NaMgAs (P4/nmm): theory against experiment

Lattice constant a: calculated: r²SCAN 4.395 Å; GGA-PBEsol 4.376 Å; GGA-PBE 4.419 Å | expt.: 4.417 Å (diffraction); 4.422 Å
Volume: calculated: BEEF-vdW 23.37 Å³/atom; r²SCAN 22.88 Å³/atom; rSCAN 22.7 Å³/atom; GGA-PBEsol 22.75 Å³/atom; HSE 22.86 Å³/atom; GGA-PBE 23.39 Å³/atom; SevenNet-0 (machine-learned potential) 23.42 Å³/atom; optB86b-vdW 22.86 Å³/atom; revPBE+D3(BJ) 21.59 Å³/atom; PET-OMat-S (machine-learned potential) 23.42 Å³/atom; MACE-MPA-0 (machine-learned potential) 23.26 Å³/atom; LDA 21.8 Å³/atom; r2SCANh 22.82 Å³/atom; PBEsol+D3(BJ)-ATM 21.63 Å³/atom | expt.: 23.26 Å³/atom (diffraction)
Lattice constant c: calculated: r²SCAN 7.107 Å; GGA-PBE 7.175 Å; GGA-PBEsol 7.127 Å | expt.: 7.13 Å (diffraction); 7.138 Å